trigonal Mg-Lu-Au-Zn compound MgLuAu2Zn2 (space group #164), on the lattice of MgLaAu2Zn2 by PBEsol → calculated energy gap 0.00 eV
La<sub>2</sub>C (space group P-3m1, no. 164), keeping the Y<sub>2</sub>C lattice by r2SCAN-L → calculated energy gap 0.00 eV
Ge<sub>5</sub>Si<sub>2</sub>C (space group Cmm2, no. 35) by HSEsol → calculated energy gap 0.00 eV
chalcopyrite MgSiAs<sub>2</sub> (space group I-42d, no. 122), at p = 0.5 GPa by TASK → calculated energy gap 2.11 eV [lab value: MgSiAs2 (I-42d) at ambient pressure: band gap = 1.83 eV]
LaScNi<sub>2</sub>Al<sub>2</sub> (space group P-3m1, no. 164) by r2SCAN → calculated energy gap 0.00 eV
RuPb<sub>2</sub> (space group I4/mcm, no. 140), at p = 3 GPa by PBEsol → calculated energy gap 0.00 eV
K3SbTe4 (space group I-43m) by HSE06 → calculated energy gap 0.95 eV
3R-MoS2 (space group R3m), -0.8% biaxial strain in the (0001) plane by B1WC → calculated energy gap 1.67 eV
HfTa<sub>3</sub>N<sub>4</sub> (space group Pmmm, no. 47) by LDA → calculated energy gap 0.00 eV
MoNiSi2 (space group Cm) by HSE06 → calculated energy gap 0.00 eV
FeB-type HfSi, biaxially strained by +1% in the (100) plane by HSE12s → calculated energy gap 0.00 eV
β-WSi<sub>2</sub>, +1% strain along [1-100], no Poisson relaxation by sX-LDA → calculated energy gap 0.23 eV [lab value: WSi2 (hexagonal, P6222): band gap = 0.4 eV (film, resistivity vs temperature)]
NbW<sub>2</sub>Au<sub>3</sub> (space group P4/mmm, no. 123), keeping the NbW<sub>2</sub>Ir<sub>3</sub> lattice by r2SCAN+SOC → calculated energy gap 0.00 eV
Sc<sub>3</sub>Ti<sub>3</sub>W<sub>2</sub>Zn<sub>4</sub> (space group I4/mmm, no. 139) by PBEsol → calculated energy gap 0.00 eV
SbB<sub>3</sub>O<sub>6</sub> (space group C2, no. 5) by mTASK → calculated energy gap 5.71 eV
SrLaLiSSe2 (space group Cmcm) by PBEsol → calculated energy gap 1.66 eV